Calculated properties

crystal, symmetry, case, observed, functional, result
Y2GeI2, R-3m, -, -, HSE06, calculated minimum vertical gap between the valence and conduction bands 1.02 eV; calculated band gap including spin-orbit coupling 0.45 eV
Pb2GeS4, P2_1/c, -, "band gap = 2.29 eV (α, monoclinic)", HSE06, calculated minimum vertical gap between the valence and conduction bands 2.81 eV; calculated band gap including spin-orbit coupling 2.36 eV
CsYCN2F2, P4/nmm, -, -, r²SCAN, calculated minimum vertical gap between the valence and conduction bands 4.53 eV
α-OsP4, -, -, "OsP4 (h, triclinic, P-1): band gap = 0.6 eV (powder, 450 to 500 K, thermal gap, twice the resistivity activation energy, resistivity vs temperature)", r²SCAN, calculated minimum vertical gap between the valence and conduction bands 1.20 eV
ScKO2, R-3m, -, -, r2SCAN+rVV10, calculated minimum vertical gap between the valence and conduction bands 4.65 eV
Pb2RbSbTe, R3m, -, -, r2SCAN+rVV10, calculated minimum vertical gap between the valence and conduction bands 0.51 eV
AgGe3SbTe5, R3m, -, -, HSE06, calculated minimum vertical gap between the valence and conduction bands 0.92 eV
LaHSe, P6_3/mmc, -, -, HSE06, calculated minimum vertical gap between the valence and conduction bands 2.93 eV
BiKCs2F6, Fm-3m, -, -, HSE06, calculated minimum vertical gap between the valence and conduction bands 6.51 eV
BaB2C5, C2, -, -, PBEsol, calculated minimum vertical gap between the valence and conduction bands 0.18 eV
Sc2MgSe4 spinel, -, -, "optical gap = 2.3 eV (a weak edge, below a stronger one near 2.8 eV, at 295 K, from a Tauc plot of absorption, on a powder)", HSE06, calculated minimum vertical gap between the valence and conduction bands 2.02 eV
Zr3Ac2O9, P-3c1, -, -, r²SCAN, calculated minimum vertical gap between the valence and conduction bands 4.15 eV
SbOF, Aem2, -, -, HSE06, calculated minimum vertical gap between the valence and conduction bands 4.66 eV
ZnMnBaP2, I-4m2, -, -, HSE06, calculated minimum vertical gap between the valence and conduction bands 1.41 eV
Cs2PtAt6, I4/mmm, -, -, HSE06, calculated minimum vertical gap between the valence and conduction bands 0.66 eV
BiSeI, Cmc2_1, -, "BiSeI (Pnma): smallest direct gap = 1.39 eV (film, room-temperature photoluminescence peak)", HSE06, calculated minimum vertical gap between the valence and conduction bands 2.16 eV
PdSiSe, P2_13, -, -, r2SCAN+rVV10, calculated minimum vertical gap between the valence and conduction bands 0.90 eV
KSrCeNbO6, F-43m, -, -, HSE06, calculated minimum vertical gap between the valence and conduction bands 4.15 eV
Cu2CsICl2, P2_1/m, -, -, HSE06, calculated minimum vertical gap between the valence and conduction bands 3.59 eV
chalcopyrite BeGeP2, -, -, -, HSE06, calculated minimum vertical gap between the valence and conduction bands 1.92 eV
RbGeCl2F, Cm, -, -, HSE06, calculated minimum vertical gap between the valence and conduction bands 3.93 eV
GeAs, R3m, -, "GeAs (monoclinic layered, C2/m): band gap = 0.8 eV (single crystal, 77 K, scanning tunnelling spectroscopy)", HSE06, calculated minimum vertical gap between the valence and conduction bands 0.91 eV
KBS2, R-3c, -, -, HSE06, calculated minimum vertical gap between the valence and conduction bands 3.73 eV
AlLiF4, Cccm, -, -, r2SCAN+rVV10, calculated minimum vertical gap between the valence and conduction bands 8.28 eV
ZrPtSn, F-43m, -, -, HSE06, calculated minimum vertical gap between the valence and conduction bands 0.79 eV
La2N4C, R-3m, -, -, HSE06, calculated minimum vertical gap between the valence and conduction bands 2.39 eV
GaCuTe2, Pna2_1, -, "GaCuTe2 (chalcopyrite, I-42d): band gap = 1.23 eV", HSE06, calculated minimum vertical gap between the valence and conduction bands 1.46 eV
CaBaSi, P4/nmm, -, -, HSE06, calculated minimum vertical gap between the valence and conduction bands 0.46 eV
ordered In0.25Ga0.25Al0.5N, Pm, -, -, HSE06, calculated minimum vertical gap between the valence and conduction bands 3.15 eV; density 5.19 g/cc; energy relative to competing phases 71 meV atom⁻¹
RbNaSc2O4, P2/m, -, -, HSE06, calculated minimum vertical gap between the valence and conduction bands 5.27 eV
Hg3SiTe2F6, P-3m1, without spin polarization, -, r²SCAN, calculated minimum vertical gap between the valence and conduction bands 3.73 eV
PdAs2O6, P-31m, -, -, HSE06, calculated minimum vertical gap between the valence and conduction bands 3.53 eV